Simulation summary

| Compound | Symmetry | Case | Functional | Volume per atom [Å3/atom] | measured |
|---|---|---|---|---|---|
| Ba2Zn4Si3Ge | Amm2 | - | PBEsol | 20.0 | - |
| Bi₂ClISe₂ | P3m1 | 2 + 2 superlattice | PET-OMat-S+D3(BJ) (machine-learned potential) | 31.6 | - |
| CLaNb₂Si₂ | P4/mmm | - | PBEsol | 17.3 | - |
| SSeTi₂ | P6̄m2 | 1 + 1 superlattice | r2SCAN | 16.0 | - |
| Zr-V-Pt-Ga compound ZrVPt₄Ga₂ | P3̄m1 | 2 + 2 superlattice | PET-OMat-S (machine-learned potential) | 16.8 | - |
| NaCl-type cadmium(II) sulfide | - | - | r2SCAN | 20.3 | CdS (F-43m): volume 24.81 Å³/atom (diffraction) |
| beta-Ti3Au | Pm-3n | - | BEEF-vdW | 16.7 | volume 16.54 Å³/atom (diffraction) |
| CuAl2-type AgIn₂ | - | - | SevenNet-0 (machine-learned potential) | 23.6 | volume 22.17 Å³/atom (diffraction) |
| Ta-Nb-Co compound TaNbCo | P4/mbm | 1 + 1 superlattice | r2SCAN | 15.3 | - |
| Na₂SrCaSb₂ (sodium strontium calcium antimonide) | P4̄m2 | 3 + 3 superlattice | HSE06 | 35.2 | - |
| BrSbSr₂ | R3̄m | - | r2SCAN | 37.1 | - |
| Nb₆STe | P3̄ | 3 + 3 superlattice | r2SCAN | 17.3 | - |
| Fe3Pd2Pt2Ni | P4/nmm | 2 + 2 superlattice | rVV10 | 14.1 | - |
| W-Co compound W₄Co | I4/m | - | PBEsol | 14.8 | - |
| Ti-Al-Sn compound Ti₆AlSn | P6̄m2 | 1 + 1 superlattice | r2SCAN | 17.3 | - |
| Heusler AlNi₂Ta | - | - | EAM (force field) | 13.7 | - |
| CsKAu₂Cl₈ (cesium potassium gold chloride) | P1̄ | 2 + 2 superlattice | HSE06 | 32.4 | - |
| Y-Sc-Ti-Co compound YScTi₄Co₂ | Pm | 1 + 1 superlattice | r2SCAN | 17.8 | - |
| VCrB₂ (vanadium chromium boride) | C2/m | 4 + 4 superlattice | PET-OMat-S (machine-learned potential) | 8.7 | - |
| Sc2HfTl | P4/mmm | - | HISS | 23.3 | - |
| BCNi₂ | C2/m | 2 + 2 superlattice | r2SCAN | 8.1 | - |
| Ta₃Ti₃Ge₂ (tantalum titanium germanide) | R32 | 1 + 1 superlattice | r2SCAN | 16.5 | - |
| CsErS2 | R-3m | - | PBEsol | 27.8 | - |
| NbVC₂ (niobium vanadium carbide) | Pmmn | 2 + 2 superlattice | r2SCAN | 10.2 | - |